Computed values

compound	symmetry	case	experiment	method	result
Mg₃ZnO₄	No. 187	at 6 GPa	-	hybrid DFT (HSE06)	computed bandgap energy 4.31 eV
Ti₄Cd₃Hg	No. 139	-	-	BEEF-vdW	density of states N(E) averaged over approximately E_F ± 0.2 eV 0.786 states/eV per atom; spin polarization near E_F 16.13 %; max. atomic spin moment m_s 0.794 μ_B
Ti₃Ir	No. 63	-	Ti3Ir (Pm-3n): electron–phonon coupling constant = 0.65 (polycrystal, by McMillan's formula, inverted McMillan formula from Tc and the Debye temperature)	DFT (r2SCAN)	electron-phonon interaction constant lambda 0.383; electronic MFP λ_e (T = 300 K) 5.235 nm
LiAgGa₂Se₄	No. 82	-	-	DFT-PBEsol	atomic volume 23.6 Å3/atom